First-principles data

(1 0 0) In$_2$AsSb surface (Pmn2$_1$), 4.5 Å film by PBE+D4 => theoretical band gap 1.24 eV; vs measured: InAs0.50Sb0.50 (alloy, zinc blende, F-43m): band gap = 0.11 eV (film, 5 K, magneto-infrared transmission)